Computed values

When ZrPtSi2 (Pmn2_1, No. 31) is calculated with PBE, the formation energy is -0.71 eV/atom.
When RuMnAl2 (P4/mmm) is calculated with PBEsol, the volume is 13.0 Å³/atom.
Measurements on unstrained SnSe (orthorhombic, Pnma) find a hole mass of 0.15 m_e (density-of-states). When SnSe (Cmcm, No. 63) (-1% uniaxial strain parallel to [100]) is calculated with r²SCAN, the hole mass (harmonic mean over directions) is 0.136 m_e.
In experiments on Ta2O5 (phase not stated), the band gap is 4.2 eV (300 K). We ran HSE06@PBE on Ta2O5 (Cmmm) (started as P2/m) and found that its theoretical band gap is 4.00 eV.
We ran PBE on Sr2ZrTiO6 (Fm-3m) (remark: without LO-TO splitting) and found that its highest zone-center phonon frequency is 814 cm-1.
Experiment gives ZrSi (phase not stated) a formation enthalpy of -154.9 kJ/mol. When beta-ZrSi (Cmcm, No. 63) is calculated with PBEsol, the formation energy is -1.03 eV/atom.
When Hf3TaTi2N6 (C2/m, No. 12) is calculated with PET-OMAD-S (machine-learned potential), the bulk modulus is 280 GPa.
When In2AlAs3 (I-4m2, No. 119) (-1.2% equibiaxial strain in (110)) is calculated with PBE (remark: doubtful: the gap is so narrow that the bands may be crossed or inverted), the theoretical band gap is 0.13 eV.
When a sheet of AgBiCl4 is calculated with r²SCAN, the electron affinity is 4.42 eV.
When MnSe2O6 (P2_1/c, No. 14) (+1.5% uniaxial strain parallel to [001]) is calculated with r²SCANh, the largest spin moment on one atom is 2.907 μB.
When Al2B2N3Sb (P3m1) is calculated with LDA, the density of states within about 0.2 eV of the Fermi level is 0.090 states/eV per atom.
Experiment gives Na (P63/mmc) a density of 1.009 g/cm³ (hcp, 5 K, X-ray) and a = 3.767, c = 6.154 Å (hcp A3, below 51 K). When hcp Na is calculated with PBE, the density is 1.029 g/cm³, the mean distance to the nearest neighbour is 3.708 Å, the lattice constant a is 3.708 Å, the lattice constant c is 6.232 Å and the mean distance from the Na site to its 12 nearest neighbours is 3.744 Å.
We ran PBEsol on ordered Hf0.8Zr0.2N (R-3m, No. 166) (at p = 3 GPa) and found that its density of states within about 0.2 eV of the Fermi level is 0.298 states/eV per atom.
When CoAl3 (Pm-3m, No. 221) (+2.4% strain along [111], no Poisson relaxation) is calculated with SevenNet-l3i5 (machine-learned potential), the energy relative to the unstrained cell is 4.447 meV/atom and the uniaxial stress, positive in tension is 4.240 GPa.
When Co4InTl (P-6m2, No. 187) is calculated with PBE, the net magnetic moment is 0.71 μB/atom.
When ordered SnCdSe1.5Te0.5 (P4/mmm, No. 123) (with the lattice vectors of Sn2Ge2Se3Te) is calculated with r²SCAN, the theoretical band gap is 0.00 eV.
When a sheet of Bi2InSb3Te9 is calculated with HSE06@PBE (remark: doubtful), the ionization energy is 5.15 eV.
We ran PBE on wurtzite LiCl (+1.6% strain along [0001], no Poisson relaxation) and found that its mean distance to the nearest neighbour is 2.395 Å, its shortest distance from Li to its first shell of neighbours is 2.395 Å and its longest distance from Li to its first shell of neighbours is 2.409 Å.
When WSeTe (P6_3mc, No. 186) is calculated with optB88-vdW, the formation energy is -0.26 eV/atom.
When SrYIr4C4 (F222) is calculated with LDA (remark: doubtful: it includes the strain energy of another functional's geometry), the formation energy is 0.11 eV/atom.
When WV3As4 (P-3m1, No. 164) is calculated with PET-MAD-S 1.6 (machine-learned potential), the bulk modulus is 161 GPa.
We ran MS2 on a sheet of ZrS2 (with the lattice vectors of SnS2) and found that its ionization energy is 6.69 eV.
In the lab, WB2 (P6/mmm) shows a volume of 8.03 Å³/atom (diffraction). When AlB2-type WB2 (P6/mmm) is calculated with PET-OMAD-S (machine-learned potential), the volume is 8.7 Å³/atom.
When In7PAs6 (R3, No. 146) (+3% equibiaxial strain in (11-20)) is calculated with PBEsol, the lattice constant c is 10.81 Å, the density is 5.284 g/cm³, the mean distance to the nearest neighbour is 2.625 Å, the shortest distance from In to its first shell of neighbours is 2.573 Å, the longest distance from In to its first shell of neighbours is 2.687 Å and the strain normal to the (11-20) plane is -2.183 %.
We ran r²SCAN on HfWS2Se2 (P3m1, No. 156) and found that its density of states within about 0.4 eV of the Fermi level is 0.129 states/eV per atom.
We ran SevenNet-l3i5 (machine-learned potential) on Pb2TeSeO6 (Pm, No. 6) (-3% uniaxial strain parallel to [010]) and found that its energy relative to the unstrained cell is 2.279 meV/atom and its uniaxial stress, positive in tension is -1.409 GPa.
When BaSr2Sn3O9 (P4/mmm, No. 123) (+2.4% strain along [110], no Poisson relaxation) is calculated with HSE06@PBE, the theoretical band gap is 2.54 eV.
Experimentally, unstrained BP (F-43m) has a volume of 11.77 Å³/atom (diffraction). When zinc-blende BP (F-43m, No. 216) (-1.2% equibiaxial strain in (110)) is calculated with LDA, the volume is 11.1 Å³/atom.
When LaAgTi2O6 (P4/mmm) (+3.6% biaxial strain in the (001) plane) is calculated with PBEsol, the volume is 12.1 Å³/atom.
When Si (Ia-3) (+3% biaxial strain in the (001) plane, other dimensions held) is calculated with EDIP (force field), the energy relative to the unstrained cell is 27.00 meV/atom and the mean in-plane stress, positive in tension is 7.593 GPa.
When Cu3Au-type TiZn3 is calculated with PET-OMat-S (machine-learned potential), the formation energy is -0.21 eV/atom.
When CsGaOSe (Pmm2, No. 25) is calculated with PBEsol, the lattice constant a is 3.405 Å, the lattice constant b is 4.039 Å, the lattice constant c is 7.262 Å, the density is 4.948 g/cm³, the mean distance to the nearest neighbour is 2.287 Å and the shortest distance from O to its first shell of neighbours is 1.955 Å.